Computed values

Within r2SCAN+U, Y2V2O7 (Fd-3m) is found to have a G of 97 GPa and an E-modulus of 253 GPa.
LiTiSCl3 (P-31m) was studied in HSE06, where its computed VBM–CBM gap equals 1.1 eV.
Within r2SCAN+rVV10, bismuth copper titanium oxide (BiCuTiO<sub>4</sub>) (No. 29) is found to have a mass density of 6.81 g/cm3, a formation energy ΔE<sub>cp</sub> relative to the most competing phases of 84 meV/atom and a cohesive energy of the solid of 5.28 eV/atom.
intermetallic Cr<sub>3</sub>Ni<sub>3</sub>Pd (No. 123) was studied in r2SCAN, where its formation energy ΔE<sub>cp</sub> relative to the most competing phases equals 39 meV/atom, its cohesive energy of the solid equals 4.08 eV/atom and its electronic density of states at the Fermi level N(E<sub>F</sub>) equals 0.86 per eV per atom.
niobium nitride (Nb<sub>2</sub>N<sub>3</sub>) (No. 70) was studied in r2SCAN, where its magnetic moment per atom equals 0.0 μ_B/atom.
C<sub>28</sub>H<sub>2</sub>O<sub>10</sub>N<sub>28</sub>S<sub>4</sub> (No. 2) (gap: HSE06, wavelength: 589, thickness: 500) was studied in r2SCAN with independent particles and HSE06's gap, where its polarization-dependent absorption edge shift equals 1.53 eV, its linear absorption coefficient at a wavelength of 589 nm equals 0.00 per μm, its maximum theoretical power conversion efficiency (PCE) of a solar absorber layer 500 nm thick equals 5.5 % and its independent-particle electronic dielectric constant equals 3.61.
Within r2SCAN, molybdenum rhodium boride (Mo<sub>4</sub>RhB<sub>4</sub>) (No. 12) is found to have a formation energy of -0.5 eV/atom.
Within r2SCAN+U, beryllium vanadium oxide (Be<sub>4</sub>VO<sub>5</sub>) (No. 156) is found to have a B<sub>0</sub> of 200 GPa.
Within r2SCAN, zinc gallium germanide (Zn<sub>2</sub>Ga<sub>3</sub>Ge<sub>5</sub>) (No. 164) is found to have a mass density of 5.71 g/cm3, a formation energy ΔE<sub>cp</sub> relative to the most competing phases of 39 meV/atom, a cohesive energy of the solid of 3.05 eV/atom and an electronic density of states at the Fermi level N(E<sub>F</sub>) of 0.17 per eV per atom.
Within r2SCAN+rVV10, SbTe<sub>3</sub> (No. 63) is found to have a magnetic moment per atom of 0.0 μ_B/atom.
In the lab, NaCl (Fm-3m) shows a bulk modulus of 25 GPa (halite). rock-salt NaCl (No. 225) was studied in r2SCAN+rVV10, Reuss's bound at 300 K, where its Reuss bulk modulus K<sub>R</sub> at 300 K (r2SCAN) equals 25.6 GPa.
Experimentally, NiF2 (P42/mnm) has a volume of 11.11 Å³/atom (diffraction). NiF2 (Pbcn) was studied in r2SCAN+rVV10, where its volume per atom equals 11 Å3/atom.
Within r2SCAN, aluminum germanide (AlGe<sub>12</sub>) (No. 215) (NM calculation) is found to have a volume per atom of 23 Å3/atom.
Within r2SCAN, the (100) surface of calcium iron arsenide (CaFe<sub>15</sub>As<sub>32</sub>) (No. 12) is found to have a specific surface energy of 0.9 J/m^2.
Within r2SCAN+rVV10, Li3CaCuTe3 (R3m) is found to have a B<sub>0</sub> of 39 GPa.
Nb<sub>3</sub>SbS<sub>6</sub> (No. 193) was studied in r2SCAN+rVV10, where its mass density equals 4.91 g/cm3, its formation energy ΔE<sub>cp</sub> relative to the most competing phases equals 13 meV/atom and its cohesive energy of the solid equals 5.27 eV/atom.